α-Ti [P63/mmc], -1% uniaxial strain along [0001] by r²SCAN → average volume per atom 17 Å^3/atom; vs experiment: unstrained Ti (P63/mmc): volume 17.66 Å³/atom (diffraction)
CdMg2O4Zn [I-42m], +0.8% (001) biaxial strain by AM05 → average volume per atom 13 Å^3/atom
CdEu10Mg [I4/mmm] by MACE-MPA-0 (machine-learned potential) → average volume per atom 39 Å^3/atom
LiSrP [P63/mmc] by MACE-MPA-0 (machine-learned potential) → average volume per atom 22 Å^3/atom
AlCoIrTi [F-43m], at 8 GPa by r²SCAN → average volume per atom 13 Å^3/atom
AsCuSSi [R3m] by DFT-LDA → average volume per atom 18 Å^3/atom
Hf3BN2 [Immm], -0.75% biaxial strain in the (001) plane by r²SCAN → average volume per atom 12 Å^3/atom
La4N2S3 [C2/c], uniaxial strain ∥ [010]: +1.5% by PET-MAD-S 1.6 (machine-learned potential) → average volume per atom 24 Å^3/atom
KS2Y [R-3m], +2% (11-20) biaxial strain by r²SCAN → average volume per atom 27 Å^3/atom; vs experiment: unstrained KS2Y (R-3m): volume 25.54 Å³/atom (293 K, diffraction)
PSbSiZn [I212121] by r²SCAN → average volume per atom 23 Å^3/atom
Ni2Si (dinickel silicide) [Fm-3m] by LAK → average volume per atom 13 Å^3/atom; vs experiment: Ni2Si (P63/mmc): volume 10.22 Å³/atom (diffraction)
GeSbZr [P4/nmm], uniaxial strain ∥ [001]: +2% by r2SCAN+SOC → average volume per atom 21 Å^3/atom